Simulation summary

At the GGA-PBEsol level, Rb2PtI6 (space group Fm-3m) shows a bulk modulus of 13 GPa.
In experiments on SnS2 (P-3m1), the electron affinity is 4.2 eV. At the DFT-LDA level, a sheet of 2H-SnS2 (space group P-3m1) (2 layers) shows an electron affinity of 5.42 eV.
At the GGA-PBE level, a neutral missing N atom (next to 6 Sc) in YSc₅N₆ (space group C2/m, No. 12) (36-atom cell, μ_i = μ_i(pure element)) (remark: doubtful: it includes the strain energy of another functional's geometry) shows a defect formation energy of 3.73 eV.
According to GGA-PBE, an As-for-Te substitution in Li₃SbTe₄ (space group P4̄3m, No. 215) (site fraction 1/16) has a theoretical widest gap near the Fermi level of 0.362 eV and a theoretical gap between filled and empty levels of 0.000 eV.
According to GGA-PBEsol, a neutral P vacancy in GaAlNP (space group P3m1) (36-atom cell) has a mean outward shift of the defect site's first shell of neighbours of -0.135 Å and a largest shift of a host atom of 0.305 Å.
According to GGA-PBEsol, a (101) surface slab of PtS (thickness ≈ 9 Å) has a lattice constant a of 3.475 Å, a lattice constant b of 7.001 Å, a mean distance to the nearest neighbour of 2.261 Å and a height between the outermost atoms of 7.371 Å.
According to GGA-PBEsol, the (110) surface of B2 PdAl (space group Pm-3m) (8.7 Å film) (remark: doubtful: it includes the strain energy of another functional's geometry) has a surface energy of 1.52 J/m2.
According to GGA-PBEsol, the (001) facet of RbAgHfTe₃ (space group P2₁/m, No. 11) (10.0 Å thick film) has a mean distance to the nearest neighbour of 2.907 Å, a distance between the film's outermost nuclei of 8.005 Å and a shortest distance between two atoms of 2.734 Å.
At the DFT-LDA level, the (11-20) surface of PbSbAsO6 (space group P312) (10.3 Å film) shows an electron affinity of 5.08 eV.
At the EAM (force field) level, CoPd₂Ni₃ (space group Amm2, No. 38) (remark: without LO-TO splitting) shows a top optical phonon of 268 cm-1.
At the GGA-PBEsol level, In₂GaBAl₄N₈ (space group Cm, No. 8) shows an energy of formation of -0.78 eV/atom.
According to PBE+D3(BJ), a neutral missing Al atom in In₂AlSbAs₂ (space group I4̄m2, No. 119) (biaxial ε_∥ = -3%, (001) plane in the ordered lattice's basis, cell size 30 atoms) (remark: doubtful) has a net spin moment of the cell of 0.001 μB and a largest spin moment on one atom of 0.000 μB.
At the HSEsol level, NbVSn2O8 (space group Immm) shows a net moment of 0.17 μB/atom.
At the PET-OMat-S (machine-learned potential) level, As substituting for Se in a sheet of SiSSe (1 in 12) shows a substitution energy of 1.52 eV.
In experiments on bulk KBiS2 (R-3m), the band gap is 1.55 eV (powder, diffuse reflectance). According to GGA-PBEsol, the (11-20) surface of KBiS2 (space group R-3m) (8.3 Å film) has a theoretical band gap of 2.00 eV.
According to PBE+D3(BJ), a sheet of InSe (space group R3m) (2 layers) has a hole mass (harmonic mean over directions) of 2.337 m_e.
At the GGA-PBE level, a two-dimensional structure of Mg₂ZnCl₆ shows a theoretical band gap of 5.05 eV.
At the PBE+D3(BJ) level, a sheet of 1T-HfSe2 (space group P-3m1) (4 layers) shows a cleavage energy of 0.48 J/m2.
At the GGA-PBE level, the (100) facet of HfTiC (space group Cmmm, No. 65) (7.1 Å thick film) shows a surface energy of 2.20 J/m2.
According to PBE+D3(BJ), a two-dimensional structure of Sb₂Se₂Te (space group R3̄m, No. 166) (thickness 1 layer) has an electron affinity of 4.55 eV.
At the PBE+D3(BJ) level, a neutral missing Mo atom in ordered W₀.₅Mo₀.₅S₂ (space group R3m, No. 160) (cell size N_atoms = 24) (remark: doubtful: the moment doesn't fit the electron count, so bands are partly filled on this k-mesh) shows a net spin moment of the cell of 1.84 μB and a largest spin moment on one atom of 0.244 μB.
Experimentally, SnO2 (P42/mnm) has an electron affinity of 4.8 eV. According to HSE06@PBE, the (100) facet of rutile SnO₂ (11.9 Å thick film) has an electron affinity of 6.40 eV.
At the GGA-PBEsol level, La3YAl4O12 (space group Im-3m) shows a highest zone-centre vibration of the computed cell of 759.9 cm⁻¹.
According to r²SCAN, a neutral Al-on-Ir antisite in B2 AlIr (space group Pm-3m) (32-atom cell, Ir-rich) has a defect formation energy of 4.33 eV.